DFT results

formula & symmetry & system & method & remark & result & experiment \\
\hline
NbMoS4 (niobium molybdenum sulfide) & P-3m1 & - & DFT-LDA & doubtful & density of states within about 0.4 eV of the Fermi level 0.353 states/eV per atom & - \\
Mg-Al compound MgAl & R-3m & (10-10) slab, slab thickness = 5.3 Å & MACE-MPA-0 (machine-learned potential) & - & surface energy 0.71 J/m² & - \\
Ta2NbWC4 (tantalum niobium tungsten carbide) & P3m1 & - & DFT (PBEsol) & - & lattice constant a 3.110 Å; lattice constant c 10.53 Å & - \\
Ni-Cu-Al compound NiCuAl & P3m1 & Pt_Ni center, 1 out of 9 & DFT (PBE) & - & density of states within about 0.4 eV of the Fermi level 0.585 states/eV per atom & - \\
TaVN (tantalum vanadium nitride) & P4/nmm & N_i⁰ center, 24-site supercell & SCAN & - & density of states within about 0.4 eV of the Fermi level 0.401 states/eV per atom & - \\
CrMo5Si2 (chromium molybdenum silicide) & P-4m2 & - & MACE-MPA-0 (machine-learned potential) & - & shear modulus (Hill average) 115.2 GPa; Young's modulus (Hill average) 302.5 GPa; highest zone-centre vibration of the computed cell 331.8 cm⁻¹; energy of mixing from Cr3Si and Mo3Si in the Pm-3n structure 30.60 meV/atom; Poisson's ratio (Hill average) 0.312; longitudinal speed of sound in a polycrystal 7.093 km/s & - \\
YCoC2 (yttrium cobalt carbide) & Amm2 & (010) slab, slab thickness = 4.5 Å & revPBE & doubtful & density of states within about 0.2 eV of the Fermi level 0.314 states/eV per atom & - \\
BC8 & - & sheet, middle pair & Tersoff (force field) & - & interaction energy of the pair (negative for attraction) -0.017 eV & - \\
HfNbC2 (hafnium niobium carbide) & P-6m2 & - & SevenNet-l3i5 (machine-learned potential) & - & lowest optical phonon at the zone centre (negative if imaginary) 170.4 cm⁻¹ & - \\
FeSiAs & F-43m & As_Si⁰ center, 24-atom supercell, elemental reference states & DFT (PBEsol) & - & formation energy 0.31 eV & - \\
In3GaSe4 & P3m1 & neutral In-on-Ga antisite, 32-atom cell & PBE0@PBE & - & computed widest gap near the Fermi level 1.707 eV; computed gap between filled and empty levels 1.707 eV & - \\
GaAlNAs & R3m & (11-20) surface, 3.6 Å film & r2SCAN meta-GGA & - & electron affinity 3.34 eV & - \\
La-Sn-Pb compound LaSnPb2 & P4/mmm & - & DFT (PBE) & - & transverse speed of sound in a polycrystal 1.552 km/s; elastic Debye temperature 166.4 K & - \\
NaI & Fm-3m & - & r2SCAN meta-GGA & - & mean electronic relative permittivity 3.161; long-wavelength refractive index (mean over directions) 1.778; birefringence (extraordinary less ordinary index) 0.000 & electronic permittivity 2.93, refractive index 1.85 (emission peak 415 nm) \\
chalcopyrite GaCuSe2 & - & (110) slab, slab thickness = 6.0 Å & PBE+D3 & - & ionization potential 5.23 eV & - \\
Bi2MnP2I2 & R-3m & isolated sheet, layer count 2 & DFT-LDA & doubtful & density of states within about 0.2 eV of the Fermi level 0.187 states/eV per atom; spin polarisation near the Fermi level -15.67 % & - \\